Calculated properties

With r2SCAN, we obtain for a substitutional palladium impurity at the nickel site in Ni2PtFe (space group Cmmm) (25% Pd doping) a DOS within ~0.4 eV of EF of 0.740 states/eV per atom, a degree of spin polarisation around EF of -57.19 %, a total magnetic moment per cell of 9.437 Bohr magnetons and a largest on-site spin moment of 3.250 Bohr magnetons. With PET-OMat-S (machine-learned potential), we obtain for a (110)-oriented surface of Ru2WTi (space group P4/mmm) (d_slab = 10.4 Å) a specific surface energy of 2.37 J m⁻². Calculations on a (11-20)-oriented surface of GaInCu2O4 (space group P-3m1) (d_slab = 6.3 Å) with LDA yield a conduction band minimum below the vacuum level of 4.83 eV. Calculations on a (110)-oriented surface of AgNaCl2 (space group P4/mmm) (d_slab = 11.0 Å) with HSE06@PBE yield a calculated energy gap of 3.01 eV. Calculations on SnMnCu2 (space group Cmcm) with MACE-MPA-0 (machine-learned potential) (remark: without LO-TO splitting) yield a highest-frequency Γ mode without LO–TO splitting of 193 cm⁻¹. Calculations on a neutral Li interstitial in CdZnO2 (space group P3m1) (36-atom cell, from the pure elements) with PBEsol yield a ΔEf of -1.55 eV. Calculations on a (110)-oriented surface of SrB6 (space group Pm-3m) (d_slab = 11.9 Å) with HSE03 yield a calculated energy gap of 0.00 eV. In the lab, bulk SrB6 (cubic hexaboride, Pm-3m) shows a band gap of 1.15 eV (single crystal, ARPES). Calculations on a (010)-oriented surface of Al2Ga3P4As (space group Cm) (d_slab = 7.8 Å) with PBEsol yield a conduction band minimum below the vacuum level of 4.30 eV. With LDA, we obtain for a (11-20)-oriented surface of AlIn4P5 (space group R3m) (d_slab = 6.1 Å) (remark: doubtful: it includes the strain energy of another functional's geometry) a specific surface energy of 0.86 J m⁻². Calculations on a two-dimensional (2D) nanosheet of ZnGeBr6 (space group R3) (layer count 5) with PBEsol+D3 yield a cleavage energy Ecl of 0.28 J m⁻². With PBEsol, we obtain for the (110) surface of delta′-Ti2N (space group I41/amd) (5.8 Å film) a WF of 3.33 eV. With PBE, we obtain for a (0001)-oriented surface of α-quartz SiO2 (d_slab = 7.3 Å) a specific surface energy of 2.17 J m⁻². Experiment gives SiO2 (quartz, P3121) a mean surface energy of 0.78 J/m² (powder). With r2SCAN, we obtain for a neutral Ge vacancy (site 2 of 2) in SiGe5N8 (space group I-4) (28-atom cell) a mean outward displacement of first-shell atoms from the defect site of -0.004 angstrom and a displacement d_max of the most displaced host atom of 0.080 angstrom. With PBEsol, we obtain for a substitutional oxygen impurity at the nitrogen site (next to 4 Hf and 2 Ti) in TiZrHf2N4 (space group Pmmm) (on 1 of 16 sublattice sites) a substitution energy of -1.25 eV. With r2SCAN+D4, we obtain for AlGa2InO6 (space group Cm) a harmonic mean of the directional hole effective masses of 2.816 m_0. Calculations on a substitutional sulfur impurity at the nitrogen site (site 4 of 4) in Ga3AlN4 (space group P3m1) (on 1 of 16 sublattice sites) with PBEsol yield a substitution energy of 2.60 eV. Calculations on a neutral Na-on-Sb antisite in NaSb2 (space group Fd-3m) (48-atom cell) with r2SCAN (remark: doubtful: the cell's symmetry or starting geometry may have kept it from a lower structure) yield a mean outward displacement of first-shell atoms from the defect site of -0.004 angstrom and a displacement d_max of the most displaced host atom of 0.135 angstrom. With PBE, we obtain for a neutral vanadium-on-hafnium antisite (site 2 of 2) in VTiHf2O8 (space group Pm) (periodic cell with 24 atoms) a calculated widest DOS gap near the Fermi level EF of 2.224 eV and a calculated energy separation between the highest filled and lowest empty states of 0.318 eV. Calculations on CdRbBr3 (space group Pm-3m) with LDA yield an electron effective mass of 0.13 m_0. With PBEsol, we obtain for a (110)-oriented surface of PtCo2Fe (space group Pmmm) (d_slab = 4.2 Å) a specific surface energy of 2.12 J m⁻². Calculations on a neutral Zr vacancy in ZrTi3N4 (space group Pm-3m) (32-atom cell, from the pure elements) with PBEsol yield a ΔEf of 4.10 eV. With PBE, we obtain for Zn3Hg2CdSe6 (space group Cm) a length of lattice vector a of 7.319 angstrom, a b lattice parameter of 12.68 angstrom, a c lattice constant of 7.375 angstrom and a conventional unit cell angle β of 109.3 °. Calculations on GeBi2Se2Te2 (space group R3m) with vdW-DF-C09 yield an E_f of -0.25 eV atom⁻¹. Calculations on a substitutional tin impurity at the gallium site (site 3 of 3) in AlGa3O6 (space group Cm) (on 1 of 9 sublattice sites) with PET-OMat-S (machine-learned potential) yield a substitution energy of 2.55 eV.